{"formula": "trigonal AsIn₆P₅", "sg": "P31m, no. 157", "case": "strained +4.5% in shear between [112̄0] and [11̄00]", "xc": "DFT-PBEsol", "calculated smallest direct gap [eV]": 0.324}
{"formula": "monoclinic GaPRb", "sg": "C2/m, no. 12", "xc": "DFT-PBEsol", "calculated smallest direct gap [eV]": 0.814}
{"formula": "27H-SiC", "sg": "P3m1", "case": "-0.5% uniaxial strain along [11-20]", "xc": "r2SCAN+D4", "calculated smallest direct gap [eV]": 3.474, "observed": "unstrained SiC (cubic, F-43m): smallest direct gap = 6.0 eV (300 K)"}
{"formula": "BaAs3", "sg": "P21/c", "case": "on the lattice of BaP3", "xc": "revPBE0", "calculated smallest direct gap [eV]": 2.280, "median energy of the optical transitions [eV]": 4.866}
{"formula": "monoclinic MgMoO₆Pb₂", "sg": "C2/m, no. 12", "xc": "PBE0", "calculated smallest direct gap [eV]": 3.719, "median energy of the optical transitions [eV]": 7.108}
{"formula": "ScGaO3", "sg": "R-3", "xc": "hybrid DFT (HSE06)", "calculated smallest direct gap [eV]": 6.015}
{"formula": "triclinic ordered Cd₀.₅Hg₀.₅Te₀.₇₅S₀.₂₅", "sg": "P1, no. 1", "case": "uniaxial ε_[001] = -3%, ε⊥ = 0", "xc": "HSE03", "calculated smallest direct gap [eV]": 0.604}
{"formula": "chalcopyrite silver aluminum sulfide", "case": "P = 3 GPa", "xc": "HSE12", "calculated smallest direct gap [eV]": 3.706, "observed": "AgAlS2 (I-42d) at ambient pressure: band gap = 3.19 eV (single crystal, 300 K, thermoreflectance)"}
{"formula": "Zn3CdHgSeTe4", "sg": "Pm", "case": "+3% uniaxial strain along [010], other dimensions held", "xc": "DFT (LDA)", "remark": "doubtful: the gap is so narrow that the bands may be crossed or inverted", "calculated smallest direct gap [eV]": 0.068}
{"formula": "AsCl5", "sg": "C2/m", "case": "at 1 GPa", "xc": "TASK", "calculated smallest direct gap [eV]": 1.956}
{"formula": "orthorhombic MgPbSnTe₃", "sg": "Imm2, no. 44", "case": "+2% biaxial strain parallel to (100)", "xc": "vdW-DF2", "calculated smallest direct gap [eV]": 1.124}
{"formula": "CaTe2O5", "sg": "C2/c", "xc": "hybrid DFT (HSE06)", "calculated smallest direct gap [eV]": 4.493}
{"formula": "monoclinic C₄H₃BrN₂", "sg": "P2₁/c, no. 14", "case": "P = 2 GPa", "xc": "DD-PBE0", "calculated smallest direct gap [eV]": 5.467}
{"formula": "monoclinic ordered Cd₀.₅Mg₀.₃₇₅Zn₀.₁₂₅S₀.₂₅Te₀.₇₅", "sg": "Cm, no. 8", "case": "strained +4.5% in shear between [010] and [100]", "xc": "hybrid DFT (HSE06)", "calculated smallest direct gap [eV]": 1.754}
{"formula": "orthorhombic PbSi₃", "sg": "Pmmn, no. 59", "case": "at the lattice parameters of SnSi₃", "xc": "hybrid DFT (HSE06)", "remark": "doubtful", "calculated smallest direct gap [eV]": 0.688}
{"formula": "tetragonal B₄InPSb₄", "sg": "I4̄, no. 82", "xc": "GW (G0W0 from HSE06)", "calculated smallest direct gap [eV]": 1.728}